We ran HSE06+D3(BJ) on C$_{10}$H$_{8}$BrN$_{3}$O$_{2}$ (P2$_{1}$/m, no. 11) ((001)-plane biaxial strain: -2%) and found that its calculated lowest direct band-gap energy E$_{dir}$ is 3.276 eV.

We ran DFT-HSE06 on ZnInPSe (R3m) and found that its conduction-band effective mass is 0.11 mₑ.

We ran DFT-r2SCAN on CePtGa$_{2}$ (Cmcm, no. 63) (remark: doubtful: it includes the strain energy of another functional's geometry) and found that its E$_{f}$ is -0.92 eV atom⁻¹.

We ran DD-PBE0 on TiSn$_{3}$O$_{8}$ (Immm, no. 71) ((001)-plane biaxial strain: +2%) and found that its calculated lowest direct band-gap energy E$_{dir}$ is 3.532 eV.

We ran HSE06+D3 on SeOF2 (P21/m) and found that its calculated band gap E$_{g}$ is 5.76 eV.

We ran r²SCAN+SOC on Li2AlH5 (P4/mmm) and found that its directional harmonic mean hole mass ⟨1/m$_{h}$*⟩⁻¹ is 0.798 mₑ.

When MgCoIrSn (F-43m) (-1.5% biaxial strain in the (110) plane) is calculated with HLE17, the magnetization M is 0.25 μB/atom.

We ran MACE-MPA-0 (machine-learned potential) on LuNiP$_{2}$ (P4/nmm, no. 129) (remark: without LO-TO splitting) and found that its maximum zone-center phonon frequency (no LO-TO splitting) is 327 cm^-1.

When UCu2Si2 (P4/nmm) is calculated with PET-OMat-S (machine-learned potential), the wavenumber of the lowest-lying optical phonon at the Brillouin zone centre (negative if imaginary) is 47.97 cm^-1.

We ran DFT-PBEsol on LaRu$_{12}$ (I4/mmm, no. 139) (in the unit cell of LaFe$_{12}$) and found that its calculated band gap E$_{g}$ is 0.00 eV.

When LiMnSbO (Pmma, no. 51) is calculated with DFT-HSE06, the calculated band gap E$_{g}$ is 0.00 eV.

When ordered ScTa$_{0.5}$Nb$_{0.5}$O$_{4}$ (P2, no. 3) is calculated with DFT-PBEsol (remark: doubtful), the directional harmonic mean hole mass ⟨1/m$_{h}$*⟩⁻¹ is 2.666 mₑ.

When ZrAlMoN3 (I4mm) is calculated with MACE-MPA-0 (machine-learned potential), the E$_{f}$ is -0.96 eV atom⁻¹.

When Ba3FeSn2O9 (P-3m1) (at 10 GPa) is calculated with AM05, the N(E) within ~0.4 eV of E$_{F}$ is 0.223 states/eV per atom, the spin polarization ratio near the Fermi energy is -22.79 % and the largest local spin magnetic moment μ$_{spin}$ is 3.114 Bohr magnetons.

When HgGaC$_{4}$N$_{4}$S$_{4}$ (I$\bar{4}$, no. 82) is calculated with MS-B86bl (remark: doubtful: it includes the strain energy of another functional's geometry), the E$_{f}$ is 0.22 eV atom⁻¹.

We ran DFT-r2SCAN on LaRhAl$_{4}$Si$_{2}$ (P4/mmm, no. 123) and found that its elastic stiffness constant C$_{33}$ is 184.1 GPa, its elastic stiffness constant C$_{44}$ is 69.71 GPa, its Poisson's ratio ν$_{H}$ in the Hill approximation is 0.282, its longitudinal wave velocity of the polycrystalline aggregate is 6.204 km s⁻¹, its transverse wave speed c$_{T}$ in a polycrystalline solid is 3.421 km s⁻¹ and its Debye temperature (elastic) is 432.0 K. As measured, it has a Debye temperature of 391 K (calorimetric, T^3 term of the heat capacity below 7 K).

When ordered PbS$_{0.625}$Se$_{0.125}$Te$_{0.25}$ (P2/m, no. 10) (+3% [001] uniaxial strain) is calculated with DFT-PBEsol, the ΔE vs. the undeformed cell is 3.622 meV/atom and the uniaxial normal stress (compression negative) is 1.502 GPa.

We ran RPA@r²SCAN on HfPtTe$_{4}$ (C2/m, no. 12) and found that its E$_{f}$ is -0.56 eV atom⁻¹.

We ran DFT-r2SCAN on TiRu$_{5}$Al$_{4}$ (P4/mmm, no. 123) (at a pressure of 2.5 GPa) and found that its unit cell dimension a is 2.999 Å, its unit cell dimension c is 14.88 Å, its calculated density is 8.205 g cm⁻³, its avg. NN distance r$_{NN}$ is 2.586 Å, its shortest Ti nearest-neighbour distance is 2.609 Å and its longest center-to-vertex distance in the Ti coordination polyhedron is 2.609 Å.

We ran DFT-PBEsol on Ni2AgPb (I4/mmm) and found that its calculated band gap E$_{g}$ is 0.00 eV.

We ran HSE03 on Se (Pm$\bar{3}$m, no. 221) and found that its N(E) within ~0.2 eV of E$_{F}$ is 0.463 states/eV per atom and its average Fermi velocity is 16.99 10⁵ m/s.

We ran MS2 on Li5PSe (P4/mmm) (on the lattice of Li5PS) and found that its conduction-band effective mass is 0.47 mₑ.

We ran EAM (force field) on Ta$_{2}$Mo$_{5}$ (I4/mmm, no. 139) and found that its volume per atom is 16.2 Å^3/atom.

We ran DFT (LDA) on Sn$_{2}$Si$_{4}$C$_{3}$Ge$_{3}$ (Pmm2, no. 25) (+2% biaxial strain in (010), no Poisson relaxation) and found that its calculated band gap E$_{g}$ is 0.00 eV.